DFT results

According to HSE06@PBE, ordered In₀.₅Ga₁.₅O₃ in R3, rhombohedral (ε_biax = +3% in the (0001) plane, all other strains zero) has a calculated Eg^dir of 3.540 eV. In experiments on In0.5Ga1.5O3 (alloy, monoclinic beta-Ga2O3 type (dominant), C2/m), the band gap is 4.55 eV (film).
At the PBE level, Pb2SSe in R-3m (+4.5% shear strain between [1-100] and [0001]) shows a strain energy per atom of 7.812 meV atom⁻¹ and a shear stress σs of 1.974 GPa.
At the MACE-MPA-0 (machine-learned potential) level, LuSc₂N₃ in Immm, orthorhombic (remark: without LO-TO splitting) shows an ω_max(Γ) of 552 cm⁻¹.
According to PBE, monoclinic InGaO3 in C2/m (+3% biaxial strain in the (001) plane) has a calculated energy band gap of 1.21 eV. Experiment gives unstrained InGaO3 (β-Ga2O3 type, C2/m) a band gap of 3.3 eV (approximate).
At the PBEsol level, cubic CaVO₃ in Pm-3m, cubic (at 2.5 GPa) shows a unit-cell edge length a of 3.737 Å, a density of 4.424 g cm⁻³, an average nearest-neighbor distance of 2.023 Å and a ⟨dNN⟩ (V site, 6-fold coordination) of 1.868 Å. Experiment gives CaVO3 (cubic perovskite, Pm-3m) at ambient pressure a = 3.76 Å. Experiment gives CaVO3 (perovskite type, Pnma) at ambient pressure a density of 4.291 g/cm³ (X-ray cell volume).
According to MACE-MPA-0 (machine-learned potential), NaLiTa₂O₆ in R3, rhombohedral (-1.5% [1-100] uniaxial strain) has a strain energy per atom of 1.510 meV atom⁻¹ and a stress along the uniaxial loading direction (positive for tension) of -2.782 GPa.
At the LAK level, AuReO₄ in I4₁/a, tetragonal (fixed AgReO₄ cell) shows a CBM effective mass of 0.63 m_0.
According to r2SCAN+rVV10, Be₂RuPt in P4/mmm, tetragonal (at 6 GPa) has a density of states within about 0.2 eV of the Fermi energy of 0.554 states/eV per atom and a mean carrier speed at the Fermi energy of 5.299 10⁵ m/s.
At the r²SCAN level, CoAuSn₈ in C222, orthorhombic shows a V/N of 23.7 Å3/atom.
According to HSE06, In₅NP₃As in P1, triclinic (ordered Cm structure) has a calculated energy band gap of 0.00 eV.
According to PBE+D3(BJ), AgInSn in F-43m, cubic has a formation energy of 0.13 eV atom⁻¹.
According to PBE0@PBE, LaSi₂NbO₈ in I-4m2, tetragonal (+1.5% (001) biaxial strain) has a calculated energy band gap of 4.99 eV.
At the PBE+D3(BJ) level, SnReS₂Se₂ in P3m1, trigonal shows a density of 6.974 g cm⁻³, an average nearest-neighbor distance of 2.544 Å, a unit-cell edge length a of 3.489 Å, a c lattice constant of 11.90 Å and a ⟨dNN⟩ (Sn site, 6-fold coordination) of 2.641 Å.
At the LDA level, Na₅NiSO₂ in P4/mmm, tetragonal shows a degree of spin polarisation around EF of -100 % and a largest local spin magnetic moment μ_spin of 0.753 Bohr magnetons.
At the r²SCAN level, SrPbTi₂O₆ in P4/mmm, tetragonal (-3% (001) biaxial strain) (remark: doubtful) shows a CBM effective mass of 0.67 m_0.
At the r²SCAN level, ordered Cd₀.₇₅Zn₀.₂₅Se in Pm, monoclinic (+1.6% [100] uniaxial strain) shows a CBM effective mass of 0.10 m_0.